Simulation summary

When Fe2V2O7 (C2/m) is calculated with r²SCAN+U shifted to the HSE06 gap, the calculated blueshift of the absorption onset from the bandgap is 0.16 eV, the absorption threshold for vertical transitions at α = 10 μm⁻¹ is 2.70 eV, the α_direct at λ = 589 nm is 0.60 per μm and the ideal solar conversion efficiency of a 0.5 micron thick PV cell without phonon-assisted absorption is 24.4 %.

When Na6Zn(SO4)4·2H2O (P-1) is calculated with r²SCAN, the stiffness matrix element C24 is -4.4 GPa, the stiffness matrix element C25 is 4.5 GPa, the stiffness matrix element C26 is 2.0 GPa, the stiffness matrix element C34 is 3.3 GPa, the stiffness matrix element C35 is -3.2 GPa and the stiffness matrix element C36 is 3.6 GPa.

When PbVO2(PO4) (P2_1/c) is calculated with r²SCAN, the average volume per atom is 12.9 A^3/atom. Experiment gives it a volume of 12.87 Å³/atom (diffraction).

When lithium gold gallium selenide (LiAuGa2Se4) (I-4) is calculated with r²SCAN+SOC, the spin-orbit splitting energy Δ_0 of the valence band is 0.10 eV, the energy separation of the spin-split valence bands is 6 meV, the VB spin-splitting coefficient α is 0.18 eV Å, the spin splitting of the conduction band is 0.00 meV and the linear spin-splitting coefficient of the conduction band is 0.26 eV Å.

When GeVS2 (P63/mmc) is calculated with r²SCAN, the rigidity modulus is 43.0 GPa, the elastic modulus (E) is 110 GPa, the negative ratio of transverse to axial strain is 0.28, the mass density is 4.45 g/cc, the bulk modulus of elasticity is 82.4 GPa and the elastic anisotropy index Aᵁ is 1.9.

When the Ni-Pt-Zn compound NiPt2Zn (P4/mmm) is calculated with r²SCAN, the net magnetization is 0.26 T and the spin polarization of the density of states at the Fermi level is -38 %.

We ran r²SCAN+rVV10 on Cu2CdSnTe3Se (Cm) and found that its stiffness matrix element C46 is -0.2 GPa.

We ran r²SCAN+rVV10 on C8H9NO3 (P-1) and found that its average volume per atom is 8.5 A^3/atom. As measured, it has a volume of 9.13 Å³/atom (150 K, diffraction).

We ran r²SCAN+U+rVV10 on Co(BF4)2 (C2/c) and found that its B/G ratio is 1.52, its speed of longitudinal sound waves is 2.93 km/s, its transverse wave speed c_T is 1.73 km/s, its mean sound velocity v_m is 1.92 km/s, its Debye temperature T_D is 255 K and its κ_L,min is 0.71 W/(m K).

We ran r²SCAN on Sr2Au4Ge3As (P-4m2) and found that its average net Bader charge per Sr atom is 1.46 e, its average net Bader charge per Au atom is -0.77 e, its average net Bader charge per Ge atom is 0.12 e and its average net Bader charge per As atom is -0.22 e.

When C24H30N4O6P2 (P-1) is calculated with r²SCAN+rVV10, the rigidity modulus is 5.6 GPa, the elastic modulus (E) is 15.1 GPa, the negative ratio of transverse to axial strain is 0.36, the mass density is 1.54 g/cc, the bulk modulus of elasticity is 14.8 GPa and the elastic anisotropy index Aᵁ is 10.

We ran r²SCAN on lanthanum platinum silver germanide (La2Pt4AgGe3) (P-4m2) and found that its average net Bader charge per La atom is 1.70 e, its average net Bader charge per Pt atom is -1.03 e, its average net Bader charge per Ag atom is -0.07 e and its average net Bader charge per Ge atom is 0.26 e.

We ran r²SCAN on strontium copper iridium oxide (SrCuIrO6) (C2) and found that its stiffness matrix element C46 is -10.6 GPa.

We ran r²SCAN on iridium gallium boride (Ir3Ga2B) (Pmm2) and found that its orbital-resolved DOS at E_F for Ir 5d (eV⁻¹ per Ir atom) is 0.31, its orbital-resolved DOS at E_F for Ga 4s (eV⁻¹ per Ga atom) is 0.016, its orbital-resolved DOS at E_F for Ga 4p (eV⁻¹ per Ga atom) is 0.11 and its orbital-resolved DOS at E_F for B 2p (eV⁻¹ per B atom) is 0.11.

We ran r²SCAN on the Fe-Ir compound FeIr5 (P2/m) and found that its stiffness matrix element C11 is 637 GPa, its stiffness matrix element C12 is 199 GPa, its stiffness matrix element C13 is 167 GPa, its stiffness matrix element C22 is 641 GPa, its stiffness matrix element C23 is 166 GPa and its stiffness matrix element C33 is 639 GPa.

When the Cu-Zn-Al compound Cu8ZnAl2 (P-1) is calculated with r²SCAN, the bandwidth of hyperbolic dispersion is 0.00 eV and the absorptive part ε_2 of the interband dielectric function averaged from 800 to 2500 nm is 11.